The point defect N_O (site 2 of 3) in θ-aluminum(III) oxide (space group C2/m, monoclinic) (doped with 5.56% nitrogen) was studied in DFT-PBEsol, where its lattice parameter a equals 11.92 Å, its b lattice parameter equals 2.933 Å, its c equals 5.609 Å, its average bond length at the dopant site (3 nearest neighbors) equals 1.850 Å and its ΔV_atom/V_atom equals 0.907 %.
The point defect Zn_Al in GaAlO3 (space group R32, rhombohedral) (doped with 12.5% zinc) was studied in DFT-r2SCAN, where its lattice parameter a equals 4.903 Å, its c equals 13.28 Å, its average bond length at the dopant site (6 nearest neighbors) equals 2.046 Å and its ΔV_atom/V_atom equals 1.317 %.
Within DFT-PBEsol, TiPdSi2 (space group Pmc21) is found to have a lattice parameter a of 3.728 Å, a b lattice parameter of 4.756 Å and a c of 6.524 Å.
The point defect Cl_P in NbAsP (space group C2/m, monoclinic) (1/12 substitution) was studied in DFT-PBEsol, where its lattice parameter a equals 9.178 Å, its b lattice parameter equals 3.343 Å, its c equals 7.571 Å, its average distance from the dopant site to its nearest neighbor equals 2.534 Å and its ΔV_atom/V_atom equals 0.900 %.
Fe substituting for Ni in MnP-type NiSi (space group Pnma) (1 in 16) was studied in DFT-PBE, where its lattice parameter a equals 5.207 Å, its b lattice parameter equals 3.298 Å, its c equals 5.686 Å, its average bond length at the dopant site (10 nearest neighbors) equals 2.477 Å and its ΔV_atom/V_atom equals -0.099 %.
Within DFT-PBEsol, the point defect Pb_In (site 4 of 4) in In2GaP2As (space group P3m1, trigonal) (1/12 substitution) is found to have a lattice parameter a of 4.108 Å, a c of 20.36 Å, an average bond length at the dopant site (4 nearest neighbors) of 2.677 Å and a ΔV_atom/V_atom of 1.277 %.
Within DFT-PBEsol, germanium (Ge) (space group P63/mmc, hexagonal) is found to have a lattice parameter a of 2.949 Å, a c of 9.803 Å, a density of 6.533 g/cm3, a mean nearest-neighbor separation of 2.949 Å and a separation of the closest pair of atoms of 2.949 Å. As measured, Ge (diamond, Fd-3m) has a density of 5.32 g/cm³ (298 K).
The point defect Si_In (site 1 of 2) in ordered In0.4Al0.6Sb (space group R3m, rhombohedral) (doped with 7.14% silicon) was studied in DFT-PBEsol, where its lattice parameter a equals 4.444 Å, its c equals 54.64 Å, its average bond length at the dopant site (4 nearest neighbors) equals 2.617 Å and its ΔV_atom/V_atom equals -0.332 %.
Within DFT-PBEsol, the point defect Si_B in w-boron nitride (1/24 substitution) is found to have a lattice parameter a of 2.559 Å, a c of 4.245 Å, an average bond length at the dopant site (4 nearest neighbors) of 1.706 Å and a ΔV_atom/V_atom of 2.259 %.
The point defect Si_Ga in gallium monoarsenide (GaAs) (space group I-4m2, tetragonal) (doped with 3.7% silicon and biaxially strained by -2% in the (001) plane) was studied in DFT-PBE, where its lattice parameter a equals 3.997 Å, its c equals 5.886 Å, its average bond length at the dopant site (4 nearest neighbors) equals 2.423 Å and its ΔV_atom/V_atom equals 0.308 %.
Na3MnCPO7 (space group P21/m, monoclinic) was studied in DFT-PBEsol, where its lattice parameter a equals 5.145 Å, its b lattice parameter equals 6.737 Å, its c equals 8.984 Å, its density equals 2.974 g/cm3, its mean nearest-neighbor separation equals 1.695 Å and its angle β between the conventional lattice vectors a and c equals 90.30 °. Measurements on Na3MnCPO7 (P21/m) find a = 8.99, b = 6.74, c = 5.16 Å (synchrotron powder XRD, on the paper's own axes) and a density of 2.9 g/cm³ (sidorenkite).
Within DFT-PBEsol, Ta2Se8I (space group I422, tetragonal) is found to have a lattice parameter a of 9.418 Å and a c of 12.75 Å. In the lab, Ta2Se8I (I422) shows a = 9.555, c = 12.797 Å (powder X-ray diffraction).
The point defect Ti_Sc in ordered Sc0.5In0.5N (space group P4/mmm, tetragonal) (1/8 substitution) was studied in DFT-PBE, where its lattice parameter a equals 3.238 Å, its c equals 4.641 Å, its average bond length at the dopant site (6 nearest neighbors) equals 2.219 Å and its ΔV_atom/V_atom equals -0.924 %.
TaNb2N3 (space group R32, rhombohedral) was studied in DFT-PBEsol, where its lattice parameter a equals 5.072 Å, its c equals 8.579 Å, its density equals 10.65 g/cm3, its mean nearest-neighbor separation equals 2.211 Å and its separation of the closest pair of atoms equals 2.209 Å.
bismuth sulphide (Bi2S3) (space group R-3m, rhombohedral) was studied in r2SCAN+D3(BJ), where its lattice parameter a equals 4.014 Å and its c equals 28.04 Å.
V6OsGe (space group Pm-3) was studied in DFT-PBE, where its lattice parameter a equals 4.774 Å.
Within DFT-PBE, the point defect C_Ge (next to 3 Ge and 1 Si) in ordered Si0.5Ge0.5 (space group P3m1, trigonal) (1/27 substitution) is found to have a lattice parameter a of 3.942 Å, a c of 9.620 Å, an average bond length at the dopant site (4 nearest neighbors) of 2.079 Å and a ΔV_atom/V_atom of -2.341 %.
The point defect Cd_Sc in ScGaZnO4 (space group R3m, rhombohedral) (1/4 substitution) was studied in DFT-PBEsol, where its lattice parameter a equals 3.291 Å, its c equals 25.64 Å, its average bond length at the dopant site (6 nearest neighbors) equals 2.276 Å and its ΔV_atom/V_atom equals 1.572 %.
Within DFT-PBEsol, β-elemental tin is found to have a lattice parameter a of 5.811 Å, a c of 3.161 Å, a density of 7.387 g/cm3, a mean nearest-neighbor separation of 3.011 Å and a separation of the closest pair of atoms of 3.011 Å. Experimentally, it has a = 5.832, c = 3.181 Å (β (white tin, tetragonal), 298 K) and a density of 7.29 g/cm³ (β (white), 293 K).
Ta3CN2 (space group Amm2, orthorhombic) was studied in DFT-PBE, where its lattice parameter a equals 2.933 Å, its b lattice parameter equals 9.221 Å, its c equals 5.215 Å, its density equals 13.73 g/cm3, its mean nearest-neighbor separation equals 2.100 Å and its separation of the closest pair of atoms equals 2.046 Å.
Within DFT-PBE, the point defect Pb_Al in ordered Ga0.5Al0.5As (space group Pmn21, orthorhombic) (1/8 substitution) is found to have a lattice parameter a of 4.094 Å, a b lattice parameter of 7.094 Å, a c of 6.731 Å, an average bond length at the dopant site (4 nearest neighbors) of 2.779 Å and a ΔV_atom/V_atom of 2.769 %.
WPt6Al6 (space group Cm) was studied in DFT-PBEsol, where its lattice parameter a equals 10.38 Å, its b lattice parameter equals 7.699 Å and its c equals 6.365 Å.
Within DFT-PBEsol, Mg2ZnSi2GeP6 (space group Cm) is found to have a lattice parameter a of 6.668 Å, a b lattice parameter of 11.56 Å, a c of 6.465 Å and an angle β between the conventional lattice vectors a and c of 90.15 °.
The point defect Bi_Ge in CdCuGe (space group Ima2, orthorhombic) (1/8 substitution) was studied in DFT-PBEsol, where its lattice parameter a equals 5.086 Å, its b lattice parameter equals 6.365 Å, its c equals 6.307 Å, its average bond length at the dopant site (4 nearest neighbors) equals 2.816 Å and its ΔV_atom/V_atom equals 3.037 %.